DFT results

Crystal  Symmetry  System  experimental value  Method  Remark  Result
Sn₅S₂SeTe₂  #166  +0.8% equibiaxial strain in (0001)  -  optPBE-vdW  -  volume per atom 29.4 Å3/atom
Ag2CuAl4  R3m  -1% biaxial strain in the (0001) plane  -  PBEsol  -  E_strain 1.833 meV per atom; average in-plane stress (σxx + σyy)/2 (tensile > 0) -1.890 GPa
ScPt2Cd  Fm-3m  -  -  TM  -  volume per atom 17.1 Å3/atom
Ga₄NP₂As  #8  +1.5% [001] uniaxial strain  -  r2SCAN  -  a-axis length 12.28 Å; b-axis length 3.718 Å; unit cell dimension c 6.564 Å; D_calc 4.842 g cm⁻³; avg. NN distance rNN 2.183 Å; minimum distance from N to its nearest neighbors 1.978 Å
FePt₃Ni₁₂  #123  -  -  EV93  -  electronic density of states near the Fermi level (within about 0.4 eV) 1.212 states/eV per atom; spin polarisation near the Fermi level -60.11 %; maximum site-projected spin moment 2.905 Bohr magnetons
Ga₄BP₅  #119  -  -  LAK  -  computed E_gap 1.27 eV
InAl3PAs3  P3m1  -  -  PET-MAD-S 1.6 (machine-learned potential)  -  Hill-averaged shear modulus GH 36.37 GPa; Young's modulus (Voigt–Reuss–Hill average) 92.55 GPa; C11 120.4 GPa; C12 47.94 GPa; C13 32.35 GPa; C33 144.1 GPa
Rb₂VF₄  #139  spin-parallel state  -  HLE17  -  maximum site-projected spin moment 2.786 Bohr magnetons
C₁₄H₂₂Cl₂Cu₂N₄O₂  #2  -  volume 9.98 Å³/atom (293 K, diffraction)  PET-OMat-S+D3(BJ) (machine-learned potential)  -  volume per atom 9.4 Å3/atom
Sc₂In₂As₃F₃  #5  -  -  PBEsol  -  volume per atom 21.5 Å3/atom
Y₃NbO₇  #63  +1.6% equibiaxial strain in (001)  -  HSE06  doubtful  electron effective mass 1.35 m_e
Fe₂CrCSn  #123  -2% equibiaxial strain in (001)  -  PBEsol  -  electronic density of states near the Fermi level (within about 0.2 eV) 0.944 states/eV per atom; spin polarisation near the Fermi level -23.88 %; maximum site-projected spin moment 1.188 Bohr magnetons; local orbital moment on the most magnetic species 0.012 Bohr magnetons; E_strain 12.71 meV per atom; average in-plane stress (σxx + σyy)/2 (tensile > 0) -9.689 GPa
Ca₄Mg₄Si₃Ge  #107  +1.5% equibiaxial strain in (001)  -  PBEsol  -  volume per atom 23.4 Å3/atom
TaWCo₃Cu  #160  -  -  r2SCAN  -  total magnetic moment per atom 1.06 μB/atom
Ag2HfSeO6  R3  -  -  TPSS  -  volume per atom 13.2 Å3/atom
Mg₂Al₂O₅  #194  -  -  RS-DDH  -  computed lowest direct bandgap 6.749 eV; median optical transition energy E_med 14.93 eV
CdGaBiSe  #160  -  -  PBEsol  -  bulk modulus 46 GPa
Mg4ZnS5  R3m  +1.5% uniaxial strain along [11-20]  -  HSE06  -  a-axis length 3.958 Å; unit cell dimension c 48.51 Å; D_calc 2.418 g cm⁻³; avg. NN distance rNN 2.417 Å; minimum distance from S to its nearest neighbors 2.350 Å; largest S–ligand distance in the first coordination shell 2.453 Å
Co₄Pd  #139  +0.75% equibiaxial strain in (100)  -  PBEsol  -  electronic density of states near the Fermi level (within about 0.2 eV) 1.093 states/eV per atom; spin polarisation near the Fermi level -71.14 %; maximum site-projected spin moment 1.822 Bohr magnetons; E_strain 1.773 meV per atom; average in-plane stress (σxx + σyy)/2 (tensile > 0) 3.100 GPa
Sc₂InSe  #160  -  -  PET-OMAD-S (machine-learned potential)  -  Hill-averaged shear modulus GH 37.54 GPa; Young's modulus (Voigt–Reuss–Hill average) 95.93 GPa; C11 109.4 GPa; C12 46.58 GPa; C13 51.55 GPa; C33 132.3 GPa
Rb2PbCl4  C2/m  -  -  HSE06  doubtful: it relaxed to a cell whose proportions differ from the given one's by over 8%  computed lowest direct bandgap 4.470 eV
Pt₂Al₃  #164  -2.4% [0001] uniaxial strain  -  PET-OMat-S (machine-learned potential)  -  wavenumber of the lowest-lying optical phonon at the Brillouin zone centre (negative if imaginary) 107.3 1/cm
copper aluminum disulfide (CuAlS₂)  #84  -  -  HSE06  -  avg. NN distance rNN 2.192 Å
Sc₂TeS  #123  -  -  PBEsol  -  Debye temperature derived from elastic moduli 333.6 K